First-principles data

cubic GaZnCa₂ in Fm3̄m was studied in vdW-DF3-opt1, where its mean atomic volume equals 23.3 Å^3/atom.

Experiment gives unstrained PtMn3 (Pm-3m) a volume of 14.08 Å³/atom (diffraction). Within HSE06, Cu3Au-type PtMn₃ (under uniaxial strain of +1.2% in the [110] direction) is found to have a mean atomic volume of 16.2 Å^3/atom.

Within HSE06, hexagonal Ti₄SiC₂As in P6̄m2 is found to have a mean atomic volume of 12.9 Å^3/atom.

trigonal BaPBiO₆ in P312 was studied in PBEsol, where its mean atomic volume equals 14.5 Å^3/atom.

tetragonal GaMnIr₂ in P4/mmm was studied in optB86b-vdW, where its mean atomic volume equals 13.9 Å^3/atom.

tetragonal InPt₆Sc in P4/mmm was studied in r²SCAN, where its mean atomic volume equals 16.0 Å^3/atom.

SrRhGe3 in I4mm (at 10 GPa) was studied in AM05, where its mean atomic volume equals 18.1 Å^3/atom.

tetragonal AuBaGe₃ in I4mm was studied in vdW-DF3-opt2, where its mean atomic volume equals 22.7 Å^3/atom.

trigonal AlGa₄InSb₆ in P3m1 was studied in PET-OMAD-S (machine-learned potential), where its mean atomic volume equals 29.6 Å^3/atom.

Experimentally, unstrained NbLaO4 (C2/c) has a volume of 13.95 Å³/atom (diffraction). Within WC, tetragonal NbLaO₄ in I4₁/a ((001) in-plane biaxial strain of +0.8%) is found to have a mean atomic volume of 14.0 Å^3/atom.

In the lab, HfSiO4 (I41/amd) shows a volume of 10.73 Å³/atom (diffraction). tetragonal HfSiO₄ in I4₁/amd was studied in PBEsol+SOC, where its mean atomic volume equals 10.8 Å^3/atom.

Na2ScSbS4 in P2/m was studied in r2SCAN+D3(BJ)-ATM, where its mean atomic volume equals 21.1 Å^3/atom.

cubic CuV₃ in Pm3̄n was studied in r²SCAN, where its mean atomic volume equals 12.9 Å^3/atom.

Within r²SCAN, SrNiSn2Si in I4mm is found to have a mean atomic volume of 21.9 Å^3/atom.

Within AM05, trigonal ZnCaTe₂ in P3̄1m is found to have a mean atomic volume of 27.9 Å^3/atom.

Within HSE06+D3(BJ), InSbSe2Te in Cm is found to have a mean atomic volume of 26.5 Å^3/atom.

TaCu2Al in Cmmm was studied in MACE-MPA-0 (machine-learned potential), where its mean atomic volume equals 13.8 Å^3/atom.

CoRu3 in C2/m was studied in HSE06, where its mean atomic volume equals 12.5 Å^3/atom.

Within vdW-DF-cx, orthorhombic Ti₃GeO₈ in Pmmm is found to have a mean atomic volume of 10.3 Å^3/atom.

Within r2SCAN+SOC, cubic InTa₃ in Pm3̄n is found to have a mean atomic volume of 18.6 Å^3/atom.

Within PBEsol, Ti5Zn in P4/mmm is found to have a mean atomic volume of 16.1 Å^3/atom.

trigonal Lu₂O₂Se in P3̄m1 was studied in TM, where its mean atomic volume equals 16.3 Å^3/atom.

BeHg2ZnTe4 in R3m (+1.2% biaxial strain in the (10-10) plane) was studied in r²SCAN, where its mean atomic volume equals 30.8 Å^3/atom.

Within EAM (force field), TiFeNiAl in F-43m is found to have a mean atomic volume of 13.9 Å^3/atom.

rhombohedral HfZnN₂ in R3̄m was studied in PBE0-1/3, where its mean atomic volume equals 13.6 Å^3/atom.

Within r2SCAN+SOC, TiNbB2 in Pm is found to have a mean atomic volume of 11.0 Å^3/atom.

tetragonal SnHgCuAgS₄ in I4̄ was studied in r²SCAN, where its mean atomic volume equals 22.9 Å^3/atom.

Within LDA, cubic SnSc₂Se₄ in Fd3̄m is found to have a mean atomic volume of 26.0 Å^3/atom.

Within r2SCAN+D3(BJ)-ATM, rhombohedral Zn₂HgCdS₄ in R3m is found to have a mean atomic volume of 22.2 Å^3/atom.

cubic ordered Rb₀.₅K₀.₅F in Fm3̄m was studied in AFQMC, where its mean atomic volume equals 17.7 Å^3/atom.

monoclinic Nb₆C₂ON₃ in Cm ((001) in-plane biaxial strain of +1.2%) was studied in PBEsol, where its mean atomic volume equals 11.7 Å^3/atom.

tetragonal AlGa₂ZnCa in I4̄m2 ((001) in-plane biaxial strain of +1.5%) was studied in PBEsol, where its mean atomic volume equals 19.2 Å^3/atom.